{"compound": "Ca2ScBiO6", "space_group": "Fm-3m", "method": "TM", "remark": "doubtful", "mean electron effective mass [m_e]": 0.39}
{"compound": "Mo4Co3Ir", "space_group": "Pmm2", "system": "at p = 4 GPa", "method": "SCAN+rVV10", "density of states within about 0.2 eV of the Fermi level [states/eV per atom]": 0.864}
{"compound": "VAu2", "space_group": "P6/mmm", "method": "r²SCAN", "remark": "not the ground state; doubtful", "volume [Å³/atom]": 16.2, "experiment": "VAu2 (Cmcm): volume = 15.93 Å³/atom (diffraction)"}
{"compound": "CoIrAgAl3", "space_group": "I4/mmm", "method": "PET-OMat-S (machine-learned potential)", "remark": "without LO-TO splitting", "highest zone-center phonon frequency [cm-1]": 364}
{"compound": "NbRu5PtAl5", "space_group": "I-4m2", "method": "GGA-PBEsol", "remark": "without LO-TO splitting", "highest zone-center phonon frequency [cm-1]": 379}
{"compound": "PdAgSn6", "space_group": "R-3", "method": "PET-OMat-S (machine-learned potential)", "bulk modulus [GPa]": 52}
{"compound": "La3Ga5SnO14", "space_group": "P321", "system": "-3% biaxial strain in the (0001) plane", "method": "GGA-PBEsol", "mean electron effective mass [m_e]": 0.40}
{"compound": "hexagonal MoSi2", "system": "(10-10) biaxial strain, ε = -0.8%", "method": "r²SCAN", "energy relative to the unstrained cell [meV/atom]": 2.937, "mean in-plane stress, positive in tension [GPa]": -4.343}